Simulation summary

Within HSE06@PBE, a (11-20) thin film of CaPbTe2 (roughly 9 Å in thickness, a {110} face of the cubic parent, outermost tellurium substituted with selenium) is found to have a calculated lowest direct band-gap energy E_dir of 2.201 eV.
Within WC, the Ga_Si defect (3-fold site) in Si2CGe (No. 160) (site fraction 1/14) (remark: doubtful: it includes the strain energy of another functional's geometry) is found to have an energy of substitution of -1.0 eV.
When W (bcc, Im-3m) is measured, the mean surface energy is 2.8 J/m². Within r²SCAN, the wolfram(110) surface (No. 229) (d_slab = 8.9 Å) (remark: doubtful: it includes the strain energy of another functional's geometry) is found to have a surface formation energy of 3.5 J/m².
The (001) surface of rock-salt ZrN (Fm-3m) (13.8 Å film) was studied in PBE, where its density of states N(E) averaged over approximately EF ± 0.2 eV equals 0.297 states/eV per atom.
Experimentally, ZnAl2Se4 (I-4) has a volume of 23.58 Å³/atom (diffraction). Within PBEsol, spinel zinc aluminum selenide is found to have a V/N of 21 Å³ per atom.
When bulk RbBr (rocksalt, Fm-3m) is measured, the band gap is 7.4 eV. Within HSE06, the (110) surface of rock-salt RbBr (Fm-3m) (14.5 Å film) is found to have a calculated lowest direct band-gap energy E_dir of 4.898 eV.
A (100) thin film of indium monobismuthide (about 12 Å thick, with phosphorus in place of the outermost bismuth) was studied in PBEsol, where its work function equals 4.3 eV.
Within PBEsol, the neutral Ti_Mo defect in La2TiMoN4 (No. 187) (32 atoms per supercell) is found to have an average outward displacement of the defect's nearest neighbors of 0.018 Å and a displacement d_max of the most displaced host atom of 0.042 Å.
Within PBE, the HfVO4(010) surface (No. 7) (d_slab = 4.9 Å) is found to have a valence band maximum below the vacuum level of 5.3 eV.
Within PBEsol, a neutral Ga-on-Cu antisite in CuGaI4 (I-4) (30-atom cell) is found to have an average outward displacement of the defect's nearest neighbors of 0.491 Å and a displacement d_max of the most displaced host atom of 0.511 Å.
Within PBE, the neutral V_S defect (next to 4 Cd) in ordered Mg0.25Cd0.75S (No. 38) (32-atom simulation cell, with respect to the elemental phases) is found to have an E_f of 2.6 eV.
Within vdW-DF2, the TiGeSi(001) surface (No. 15) (d_slab = 6.5 Å) is found to have a work function of 3.9 eV.
Within PET-MAD-S 1.6 (machine-learned potential), CaGa2Sb2 (No. 166) (remark: without LO-TO splitting) is found to have a maximum zone-center phonon frequency (no LO-TO splitting) of 255 cm⁻¹.
Within r2SCAN+D4, the CsCl-type MgAu(110) surface (d_slab = 18.7 Å) (remark: doubtful: it includes the strain energy of another functional's geometry) is found to have a surface formation energy of 1.0 J/m².
Within LDA, D022-TiGa3 is found to have a density of states N(E) averaged over approximately EF ± 0.2 eV of 0.359 states/eV per atom and an average Fermi velocity of 5.516 10⁵ m/s.
the CdZn3S2Se2(11-20) surface (No. 156) (d_slab = 4.0 Å) was studied in PET-OMat-S+D3(BJ) (machine-learned potential), where its surface formation energy equals 0.4 J/m².
Within LDA, Al3GaP2As2 (Fmm2) is found to have a ΔEf of -0.5 eV per atom.
Within LDA, the Cu_Pt defect in L12 Fe3Pt (site fraction 1/8) is found to have a density of states N(E) averaged over approximately EF ± 0.4 eV of 1.337 states/eV per atom, a spin polarization near the Fermi level of -14.62 %, a total magnetization of the cell of 60.52 μB and a maximum local spin moment of 2.404 μB.
Within PBEsol, the neutral V_Sb defect (next to 2 Al and 2 In) in InGaAl2Sb4 (No. 25) (32 atoms per supercell) is found to have an average outward displacement of the defect's nearest neighbors of -0.293 Å and a displacement d_max of the most displaced host atom of 0.719 Å.
the B1 lead sulphide(110) surface (d_slab = 6.4 Å) was studied in PBE, where its surface formation energy equals 0.6 J/m².
Within LDA, CaMn2Ge2 (I4/mmm) is found to have a calculated VBM–CBM gap of 0.0 eV.
Zn5S3SeTe (No. 44) was studied in Stillinger-Weber (force field), where its GH equals 28.38 GPa, its VRH-averaged elastic modulus E equals 76.75 GPa, its νH equals 0.352, its polycrystalline P-wave velocity equals 5.146 km s⁻¹, its aggregate shear-wave velocity VS equals 2.458 km s⁻¹ and its θD^el equals 292.6 K.
InScO3 (No. 12) was studied in PBE, where its V/N equals 13 Å³ per atom.
A (110) thin film of tantalum monocarbide (≈8-Å-thick layer) was studied in optB88-vdW, where its calculated VBM–CBM gap equals 0.0 eV.